How well do first-principles methods describe GaC4N2H4I3 (P-1)?

Volume
- calculated, r2SCAN+rVV10: 19.14 Å³/atom
- calculated, PET-MAD-S 1.6+D3(BJ) (machine-learned potential): 19.36 Å³/atom
- calculated, r2SCAN+D3(BJ): 19.48 Å³/atom
- calculated, rVV10: 19.14 Å³/atom
- calculated, LDA: 17.91 Å³/atom
- calculated, r2SCAN+D4: 19.64 Å³/atom
- experiment: 19.56 Å³/atom (123 K, diffraction)